TiSiC2 (R3m); DFT-PBEsol; incompressibility: 190 GPa
hexagonal VB2, uniaxial strain ε = -0.75% along [11-20]; DFT-PBEsol; lowest zone-center optical phonon frequency (negative if imaginary): 483.9 1/cm; electron-phonon mass enhancement parameter λ: 0.310; electron mean free path (EMFP) at room temperature: 9.849 nm
zincblende GaAs, (001)-plane biaxial strain: -4.5%; PBEsol on HSE06 bands+SOC; μn (directional avg., T = 300 K): 397.3 cm2/V·s; electron mobility at room temperature averaged over directions in the strained plane: 337.0 cm2/V·s; electron mobility μe normal to the strain plane at room temperature: 517.9 cm2/V·s; hole mobility at room temperature averaged over x, y and z: 1283 cm2/V·s; average hole drift mobility in the plane of strain at room temperature: 1503 cm2/V·s; hole drift mobility perpendicular to the plane of strain (T = 300 K): 842.6 cm2/V·s [lab value: unstrained GaAs (F-43m): electron mobility = 8000 cm²/(V s) (295 K, Hall mobility); unstrained GaAs (zincblende, F-43m): hole mobility = 400 cm²/(V s) (300 K, pure)]
BeHgZnTe3 (P3m1); DFT-PBEsol; elastic tensor component C13: 31.53 GPa; elastic tensor component C33: 99.53 GPa; elastic tensor component C44: 19.68 GPa; Voigt-Reuss-Hill Poisson ratio ν_VRH: 0.306; longitudinal wave velocity of the polycrystalline aggregate: 3.470 km/s; vt (polycrystal): 1.834 km/s
ZrCu (P4/nmm); DFT-PBEsol; average volume per atom: 16.8 Å³/atom
CsCl-type TiOs; DFT-PBEsol; calculated bandgap energy: 0.00 eV [lab value: band gap = 0 eV (B2, a metal, no gap)]
rocksalt SrSe (Fm-3m), (001)-plane biaxial strain: +3%; GW (G0W0@PBE); calculated bandgap energy: 3.55 eV [lab value: unstrained SrSe (NaCl type, Fm-3m): band gap = 3.81 eV (single crystal, 2 K, indirect, X conduction band to Γ valence band)]
Ti2Cd (I4/mmm); DFT (LDA); N(E) within ~0.2 eV of EF: 0.678 states/eV per atom; average Fermi velocity: 2.907 10⁵ m/s